DFT results

Formula  Symmetry  System  Method  Least direct gap by G0W0 from r2SCAN [eV]  Excess of the least direct gap over the band gap by G0W0 from r2SCAN [eV]  lab value
AgGaS3Zn  Cm  -  G0W0 from r2SCAN  2.13  0.04  -
TiSiSe4  C2/m  start: r²SCAN  G0W0 from r2SCAN  1.38  0.03  -
O4SnTi  Cmm2  -  G0W0 from r2SCAN  3.92  0.00  -
gallium antimonate  Cmmm  start: r²SCAN  G0W0 from r2SCAN  3.62  0.00  -
FMgRbS  P6_3mc  start: r²SCAN  G0W0 from r2SCAN  5.99  0.00  -
HgK2Se4Sn  I-42m  start: r²SCAN  G0W0 from r2SCAN  2.90  0.03  -
cesium zinc borate fluoride  R32  start: r²SCAN  G0W0 from r2SCAN  7.55  0.55  -
trisodium arsenide  P6_3/mmc  -  G0W0 from r2SCAN  1.17  0.00  -
As2Cs2Si  Ibam  -  G0W0 from r2SCAN  2.69  0.43  -
HfLi2MgO4  Imm2  -  G0W0 from r2SCAN  6.54  0.20  -
ordered In0.25Ga0.75Se0.25S0.75  P3m1  start: r²SCAN  G0W0 from r2SCAN  2.18  0.00  -
NaO6VW  Cm  start: r²SCAN  G0W0 from r2SCAN  5.13  0.00  -
KNO2W  Pbcm  start: r²SCAN  G0W0 from r2SCAN  4.38  0.00  -
AlO4RbTi  Cm  -  G0W0 from r2SCAN  7.01  0.03  -
AuLi7N2  Cmmm  start: r²SCAN  G0W0 from r2SCAN  0.57  0.00  -
CaO11Ta4  P6_322  start: r²SCAN  G0W0 from r2SCAN  5.57  0.10  band gap = 4.5 eV (optical transmission)
Mg3P2  P-3m1  -  G0W0 from r2SCAN  3.01  0.74  Mg3P2 (Ia-3): band gap = 1.6 eV (approximate value)
mercury(II) metavanadate  P-1  -  G0W0 from r2SCAN  4.10  0.12  -
BaFPZn  P4/nmm  -  G0W0 from r2SCAN  1.49  0.00  -
ordered Hf0.5Zr0.5O2  P2_1/c  -  G0W0 from r2SCAN  6.13  0.15  -
AlAsTeZn  R3m  -  G0W0 from r2SCAN  2.22  0.00  -
Hg3SiSe2F6  P-3m1  -  G0W0 from r2SCAN  5.48  0.41  -
RbGeI3  R3c  start: r²SCAN  G0W0 from r2SCAN  1.71  0.00  -
AsCaNa  Pnma  -  G0W0 from r2SCAN  2.19  0.00  -